First-principles data

1. wurtzite zinc sulphide (space group #186), at 7.5 gigapascals: PET-OMAD-S (machine-learned potential) elastic modulus C44 26.77 GPa, VRH Poisson's ratio 0.363, longitudinal sound velocity vl (polycrystalline) 5.796 km s⁻¹, transverse wave speed cT in a polycrystalline solid 2.688 km s⁻¹, elastic Debye temperature θD 345.7 K; vs expt.: ZnS (F-43m) at ambient pressure: longitudinal speed of sound 5.4 km/s (from the elastic moduli and density); ZnS (P63mc) at ambient pressure: C44 28.6 GPa, Poisson's ratio 0.31 (single crystal); ZnS (sphalerite, F-43m) at ambient pressure: transverse speed of sound 2.56 km/s; ZnS (zincblende, F-43m) at ambient pressure: Debye temperature 315 K
2. potassium lutetium sulfide (space group #166): DFT (PBEsol) Voigt–Reuss–Hill shear modulus 32.31 GPa, polycrystalline Young's modulus (Hill) 79.52 GPa, elastic modulus C11 101.1 GPa, elastic modulus C12 25.41 GPa, elastic modulus C13 26.43 GPa
3. altaite (lead(II) telluride): DFT (PBEsol) Voigt–Reuss–Hill shear modulus 27.37 GPa, polycrystalline Young's modulus (Hill) 68.27 GPa, VRH Poisson's ratio 0.247, longitudinal sound velocity vl (polycrystalline) 3.131 km s⁻¹, transverse wave speed cT in a polycrystalline solid 1.815 km s⁻¹; vs expt.: shear modulus 22.6 GPa, Young's modulus 56 GPa (cubic, polycrystal, 293 K, isotropic average from single-crystal data), Poisson's ratio 0.26, longitudinal speed of sound 2910 m/s (rock-salt, ultrasonic), transverse speed of sound 1610 m/s, or 1.61 km/s (rock-salt, ultrasonic)
4. zinc-blende cadmium telluride: PW91 hole effective mass (harmonic mean over directions) 0.147 m_e; vs expt.: hole mass 0.72 m_e